First-principles data

GeBi2Te4 in R-3m, ε_[1-100] = -1.5%, uniaxial / rVV10 (remark: without LO-TO splitting) / highest zone-center phonon frequency: 141 cm⁻¹ [experiment: unstrained GeBi2Te4 (R-3m): highest zone-centre phonon = 152 cm⁻¹ (single crystal, 300 K, Raman scattering)]
TaRh2In in Fm-3m / HSE06 (remark: without LO-TO splitting) / highest zone-center phonon frequency: 186 cm⁻¹
Zn2GaAl in C2/m, external pressure of 12 GPa / HSE06 (remark: without LO-TO splitting) / highest zone-center phonon frequency: 306 cm⁻¹
ZnGeN2 in R3m / PET-MAD-S 1.6 (machine-learned potential) (remark: without LO-TO splitting) / highest zone-center phonon frequency: 800 cm⁻¹ [experiment: ZnGeN2 (Pna21): highest zone-centre phonon = 785.9 cm⁻¹ (single crystal, polarized micro-Raman)]
6H-SiC, external pressure of 5 GPa / r²SCAN (remark: without LO-TO splitting) / highest zone-center phonon frequency: 975 cm⁻¹ [experiment: SiC (3-layer polytype, F-43m) at ambient pressure: highest zone-centre phonon = 795 cm⁻¹ (Raman)]
CsKAg2Te2 in P-3m1 / r²SCAN (remark: without LO-TO splitting) / highest zone-center phonon frequency: 131 cm⁻¹
Mg6Ga2N in Fm-3m / PET-OMat-S (machine-learned potential) (remark: without LO-TO splitting) / highest zone-center phonon frequency: 464 cm⁻¹
CdZn3S4 in P-4m2, keeping the CdZn3Se4 lattice / HSE12+SOC (remark: without LO-TO splitting) / highest zone-center phonon frequency: 284 cm⁻¹
TiMnCoGe in F-43m / HSE06 (remark: without LO-TO splitting) / highest zone-center phonon frequency: 316 cm⁻¹
titanite-type CaGe2O5 in C2/c, (001) biaxial strain, ε = +1% / r²SCAN (remark: without LO-TO splitting) / highest zone-center phonon frequency: 867 cm⁻¹
GaAl4PSb4 in R3m / r²SCAN (remark: without LO-TO splitting) / highest zone-center phonon frequency: 421 cm⁻¹
CdZn2Te3 in Cc, (001) biaxial strain, ε = -0.75% / r²SCAN (remark: without LO-TO splitting) / highest zone-center phonon frequency: 183 cm⁻¹